DFT results

AlCdInSe₄ (I4̄) (using the MgInAlSe₄ cell parameters) was studied in WC, where its calculated smallest direct gap equals 1.313 eV.
Ge₃S₅Se (Cm) (under biaxial strain of +3% in the (001) plane, other dimensions fixed) was studied in DSH, where its calculated smallest direct gap equals 1.401 eV.
Ca3SeC3 (P-6m2) (+2% biaxial strain in the (0001) plane) was studied in DD-RSH-CAM, where its calculated smallest direct gap equals 2.875 eV.
Al₂GeMgN₄ (I4̄) was studied in HSE06, where its calculated smallest direct gap equals 4.457 eV.
Experiment gives unstrained ZnO (adamantine, P63mc) a band gap of 3.3 eV (300 K). Within DD-r2SCANH, wurtzite ZnO (P63mc) (+2.4% biaxial strain in the (10-10) plane, other dimensions held) is found to have a calculated smallest direct gap of 3.107 eV.
Within PBEsol, Cd₃Mg₂S₄Se (Imm2) (ε_biax = +0.75% in the (001) plane) is found to have a calculated smallest direct gap of 1.588 eV.
In the lab, GaHO2 (α, orthorhombic, Pnma) shows an optical gap of 5.27 eV (direct allowed, sol-gel film on quartz annealed at 300 C, UV-VIS absorption). GaHO₂ (R3m) was studied in HSE06, where its calculated smallest direct gap equals 5.787 eV.
Within LAK, Cl₄SSc₄Se₃ (Fmm2) is found to have a calculated smallest direct gap of 2.084 eV.
Within HISS, ordered Cd₀.₅Zn₀.₅Te (Pmm2) is found to have a calculated smallest direct gap of 2.146 eV.
F₈MgNbO₂V (Cm) (uniaxial strain ∥ [100]: +3.6%) was studied in DD-PBE0, where its calculated smallest direct gap equals 7.665 eV.
As measured, Cd0.25Zn0.75O (alloy, P63mc) has a band gap of 2.46 eV (film, near-band-edge luminescence). ordered Cd₀.₂₅Zn₀.₇₅O (R3m) (ε_biax = -2.4% in the (112̄0) plane) was studied in r2SCAN, where its calculated smallest direct gap equals 0.532 eV.
Within HSE06, Al₂CO (P4̄m2) (under biaxial strain of +4.5% in the (001) plane, other dimensions fixed) is found to have a calculated smallest direct gap of 2.534 eV.